DFT results

AlBN2 in P3m1 by rev-vdW-DF2 → mean atomic volume 7.9 A^3/atom
Ta2O5 in Pmmn by MACE-MPA-0+D3(BJ) (machine-learned potential) (remark: doubtful) → mean atomic volume 14.1 A^3/atom; vs measured: Ta2O5 (Pmmm): volume 12.73 Å³/atom (diffraction)
MgCdHg3ZnTe6 in P1, +3.6% uniaxial strain along [010] by PET-OMAD-S (machine-learned potential) → mean atomic volume 33.5 A^3/atom
In7P6As in No. 160 by GFN1-xTB (tight binding) → mean atomic volume 26.8 A^3/atom